Calculated properties

silicon monoselenide (SiSe) [Pnma, orthorhombic] (no spin) was studied in r2SCAN+rVV10, where its mean atomic volume equals 21.6 A^3/atom. Within r2SCAN+rVV10, Fe2(C2O4)(HPO4)2·2H2O [P-1, triclinic] is found to have a mean atomic volume of 10.1 A^3/atom. In the lab, Fe2(C2O4)(HPO4)2·2H2O (P-1) shows a volume of 10.45 Å³/atom (293 K, diffraction). Within r²SCAN, Ti2ZnAl [P4/mmm, tetragonal] is found to have a mean atomic volume of 15.8 A^3/atom. Within r²SCAN, Ca2VO4Cl [Pbcm, orthorhombic] is found to have a mean atomic volume of 15.5 A^3/atom. Experiment gives Ca2VO4Cl (Pbcm) a volume of 15.56 Å³/atom (diffraction). Mg4Ir2B3 [C2/m, monoclinic] was studied in r²SCAN, where its mean atomic volume equals 14.2 A^3/atom. Sr16Ni15IrO48 [Cm, monoclinic] was studied in r2SCANh, where its mean atomic volume equals 12.1 A^3/atom. RuRh8 [I4/mmm, tetragonal] was studied in r²SCAN, where its mean atomic volume equals 13.7 A^3/atom. Within r2SCAN+U, Ca7Ni12WO32 [P1, triclinic] is found to have a mean atomic volume of 11.1 A^3/atom. Within r²SCAN, LaNiP [P63/mmc, hexagonal] is found to have a mean atomic volume of 19.2 A^3/atom. Bi4InTe7 [P-3m1, trigonal] was studied in r2SCAN+rVV10, where its mean atomic volume equals 34.0 A^3/atom. Ruddlesden-Popper dibarium stannate [I4/mmm, tetragonal] was studied in r²SCAN, where its mean atomic volume equals 16.6 A^3/atom. Experimentally, it has a volume of 16.17 Å³/atom (diffraction). Sr19Ga9N9 [C2/m, monoclinic] was studied in r2SCAN+rVV10, where its mean atomic volume equals 24.8 A^3/atom. TmCuGa [Pnma, orthorhombic] was studied in r²SCAN, where its mean atomic volume equals 18.0 A^3/atom. Within r²SCAN, LaMgSi2 [I41/amd] is found to have a mean atomic volume of 21.7 A^3/atom. Within r2SCAN+rVV10, CdSnSbP [I212121] is found to have a mean atomic volume of 29.5 A^3/atom. AgAlSnSe4 [I-4, tetragonal] was studied in HSE06+D3, where its mean atomic volume equals 25.6 A^3/atom.